According to GGA-PBEsol, Al6AsP2Sb3 in Cm has a shortest distance between two atoms of 2.378 Å.
At the PET-OMat-S+D3(BJ) (machine-learned potential) level, MoSeTe in Cm shows a bulk modulus of 54 GPa.
At the GGA-PBEsol level, Li2NaKTe2(110) in Pmma (4.6 Å film) shows a surface energy of 0.32 J/m².
At the GGA-PBEsol level, CdCs4AsP(11-20) in R3m (12.4 Å film) shows a surface energy of 0.21 J/m².
According to PET-OMAD-S (machine-learned potential), aluminum nitride (AlN) has a volume of 10.5 Å³ per atom. Measurements on it find a volume of 10.43 Å³/atom (diffraction).
According to PBE+D3(BJ), GaAl4InN6 in Cm has a computed band gap of 2.34 eV.
According to GGA-PBE, the (001) surface of nickel monoaluminide (NiAl) in Pmmn (20.4 Å film) has a surface energy of 1.21 J/m².
At the HSEsol level, Al2GaN3 in I4/mmm shows a computed widest gap near the Fermi level of 3.938 eV and a computed gap between filled and empty levels of 3.938 eV. In the lab, Al2GaN3 (alloy, P63mc) shows a band gap of 4.87 eV (film, optical transmittance and reflectance).